Benchmark for Na2(C3H6O4SCl)2·H2O (C2/c)

Volume. Calculations give 10.56 Å³/atom with r²SCAN+rVV10. Measurements give 11.29 Å³/atom (293 K, diffraction).